GeS2 (space group P21/c); HSE; net magnetic moment μ 0.00 μB/atom
ThB4O8 (space group C2/m); HSE; net magnetic moment μ 0.00 μB/atom
Ti8Sb6Se9S16 (space group P1); r2SCAN+rVV10; net magnetic moment μ 0.00 μB/atom
GeNb2Mo2S8 (space group Cmce); r²SCAN; net magnetic moment μ 0.00 μB/atom
Si (space group Pbam); r2SCAN+rVV10; net magnetic moment μ 0.00 μB/atom
MgHg2Cd2Se5 (space group I-4m2); r2SCAN+rVV10; net magnetic moment μ 0.00 μB/atom
Fe11O17 (space group C2/c); r2SCAN+U; net magnetic moment μ 0.00 μB/atom
Mn2GeSi (space group P21); r²SCAN; net magnetic moment μ 1.06 μB/atom; vs experimental value: MnSi0.5Ge0.5 (alloy, B20 cubic chiral, P213): saturation moment per atom 0.5 μB (high-field magnetization)
Ge2Si (space group Pmma); r²SCAN; net magnetic moment μ 0.00 μB/atom
Bi7Th10 (space group P-31m); r2SCAN+rVV10; net magnetic moment μ 0.00 μB/atom
Pt2Rh3Ge (space group P3m1); r2SCAN+rVV10; net magnetic moment μ 0.00 μB/atom
Bi7Ir(PO4)8 (space group P1); r2SCAN+rVV10; net magnetic moment μ 0.00 μB/atom
Al2SrTe2SeS (space group R3m); r²SCAN; net magnetic moment μ 0.00 μB/atom
Ba15AgCu8W8O48 (space group Pmm2); r2SCAN+U (remark: the magnetic order is undecided); net magnetic moment μ 0.01 μB/atom
Zr2ON2 (space group Pbca); r²SCAN; net magnetic moment μ 0.00 μB/atom
LiNa2SbTe3 (space group P213); r2SCAN+rVV10; net magnetic moment μ 0.00 μB/atom
Ta2MgO6 (space group R3); r²SCAN; net magnetic moment μ 0.00 μB/atom
wurtzite CdTe (space group P63mc); HSE06+D3; net magnetic moment μ 0.00 μB/atom
IrV3O9 (space group P63/mmc); r2SCAN+U; net magnetic moment μ 0.00 μB/atom
Ac3Bi2 (space group R-3m); optB86b-vdW; net magnetic moment μ 0.00 μB/atom
Ti5ScN3 (space group Pmn21); r²SCAN; net magnetic moment μ 0.00 μB/atom
Ir2Os2Mo (space group R-3m); DFT-LDA; net magnetic moment μ 0.00 μB/atom
Ga5Al3F22 (space group P1); r2SCAN+rVV10; net magnetic moment μ 0.00 μB/atom
RhY2As2 (space group P63/mmc); r²SCAN; net magnetic moment μ 0.00 μB/atom
CrNa3Ge12Te16 (space group R3m); r²SCAN (remark: the magnetic order is undecided); net magnetic moment μ 0.00 μB/atom
Ru12Tl12O41 (space group I-4m2); r²SCAN (remark: the magnetic order is undecided); net magnetic moment μ 0.00 μB/atom
Ga5SbAs4 (space group I-4); r²SCAN; net magnetic moment μ 0.00 μB/atom
Al8Os8Ru8Ti6CsAs2 (space group P4/mmm); r²SCAN; net magnetic moment μ 0.00 μB/atom
Zr9BaC6O6 (space group C2/m); r²SCAN; net magnetic moment μ 0.00 μB/atom
PdCO3 (space group P21/m); HSE06+D3; net magnetic moment μ 0.00 μB/atom
MoTaTe2S2 (space group P-3m1); r2SCAN+rVV10 (remark: the magnetic order is undecided); net magnetic moment μ 0.11 μB/atom
SnMgN2 (space group Fd-3m); r2SCAN+rVV10; net magnetic moment μ 0.00 μB/atom